{"compound": "BMn2", "space_group": "I4/mcm", "system": "pressurized to 6 GPa", "method": "r2SCAN meta-GGA", "average volume per atom [Å³/atom]": 8, "experiment": "BMn2 (I4/mcm) at ambient pressure: volume 9.29 Å³/atom (diffraction)"}
{"compound": "GeLa", "space_group": "P63/mmc", "system": "initialized in the wurtzite phase", "method": "PET-MAD-S 1.6 (machine-learned potential)", "structural energy difference relative to the Cmcm form [meV per atom]": 459.0}
{"compound": "C3Nb5TaTe6", "space_group": "Cm", "system": "fixed TaNb5C3Se6 cell", "method": "r2SCAN+D3(BJ)", "remark": "doubtful: a control may not isolate what it is meant to, or may not be quite as described", "isotropic shear modulus μ (Hill approximation) [GPa]": 78.26, "E_VRH [GPa]": 201.5}
{"compound": "infinite-layer nickelate GdNiO2", "system": "pressurized to 8 GPa", "method": "r2SCAN meta-GGA", "total magnetic moment per atom [μB per atom]": 2.0}